Computed values

formula	space group	method	result	expt.
CdHg4SSe4	I-4m2	GGA-PBEsol	elastic stiffness constant C44 21.88 GPa; Poisson's ratio νH in the Hill approximation 0.374; vL (polycrystal) 3.113 km s⁻¹; speed of sound (shear waves, polycrystal) 1.397 km s⁻¹; ΘD (elastic) 154.5 K	-
tungsten(VI) oxide (WO3)	P4/nmm	GGA-PBEsol	elastic stiffness constant C44 60.78 GPa; Poisson's ratio νH in the Hill approximation 0.273; vL (polycrystal) 6.810 km s⁻¹; speed of sound (shear waves, polycrystal) 3.805 km s⁻¹; ΘD (elastic) 524.0 K	WO3 (phase not stated): Debye temperature 380 K (1 to 55 K, calorimetric, heat capacity)
AgGaTe2	I-42d	r²SCAN	elastic stiffness constant C44 24.94 GPa; Poisson's ratio νH in the Hill approximation 0.328; vL (polycrystal) 3.487 km s⁻¹; speed of sound (shear waves, polycrystal) 1.764 km s⁻¹; ΘD (elastic) 188.4 K	longitudinal speed of sound 2.99 km/s, Debye temperature 212 K (chalcopyrite)
Sr4Pt2Au	R-3m	PET-OMat-S (machine-learned potential)	elastic stiffness constant C44 22.01 GPa; Poisson's ratio νH in the Hill approximation 0.299	-
TaCo2Ni	I-4m2	SevenNet-0 (machine-learned potential)	elastic stiffness constant C44 71.71 GPa; Poisson's ratio νH in the Hill approximation 0.392; vL (polycrystal) 4.779 km s⁻¹; speed of sound (shear waves, polycrystal) 2.011 km s⁻¹; ΘD (elastic) 294.0 K	-
ordered Hg0.25Zn0.75Se	P3m1	Stillinger-Weber (force field)	elastic stiffness constant C44 20.71 GPa; Poisson's ratio νH in the Hill approximation 0.320; vL (polycrystal) 3.932 km s⁻¹; speed of sound (shear waves, polycrystal) 2.023 km s⁻¹; ΘD (elastic) 233.8 K	-
Be2GeSiAs4	I-4	MACE-MPA-0+D3(BJ) (machine-learned potential)	elastic stiffness constant C44 57.41 GPa; ω_max(Γ) of the simulation cell 550.3 cm-1; Poisson's ratio νH in the Hill approximation 0.287; vL (polycrystal) 5.648 km s⁻¹; speed of sound (shear waves, polycrystal) 3.089 km s⁻¹; ΘD (elastic) 383.5 K	-
CdZn2Se2Te	P3m1	PET-OMAD-S+D3(BJ) (machine-learned potential)	elastic stiffness constant C44 16.80 GPa; Poisson's ratio νH in the Hill approximation 0.345; vL (polycrystal) 3.822 km s⁻¹; speed of sound (shear waves, polycrystal) 1.860 km s⁻¹; ΘD (elastic) 212.2 K	-
FePtNi5	R3m	MACE-MPA-0 (machine-learned potential)	elastic stiffness constant C44 74.27 GPa; Poisson's ratio νH in the Hill approximation 0.316	-
PdNi5	P-62m	SevenNet-0 (machine-learned potential)	elastic stiffness constant C44 60.92 GPa; Poisson's ratio νH in the Hill approximation 0.353; vL (polycrystal) 5.587 km s⁻¹; speed of sound (shear waves, polycrystal) 2.660 km s⁻¹; ΘD (elastic) 393.4 K	-
La6NbO12	R-3	MACE-MPA-0 (machine-learned potential)	elastic stiffness constant C44 40.52 GPa; Poisson's ratio νH in the Hill approximation 0.331; vL (polycrystal) 5.229 km s⁻¹; speed of sound (shear waves, polycrystal) 2.629 km s⁻¹; ΘD (elastic) 346.2 K	-
LiCuAg2Cl4	I-42m	PET-OMAD-S (machine-learned potential)	elastic stiffness constant C44 2.53 GPa; ω_max(Γ) of the simulation cell 326.9 cm-1; LiAg3Cl4–LiCu3Cl4 mixing energy (I-42m endmembers as reference) 3.033 meV atom⁻¹; Poisson's ratio νH in the Hill approximation 0.459; vL (polycrystal) 3.098 km s⁻¹; speed of sound (shear waves, polycrystal) 0.849 km s⁻¹	-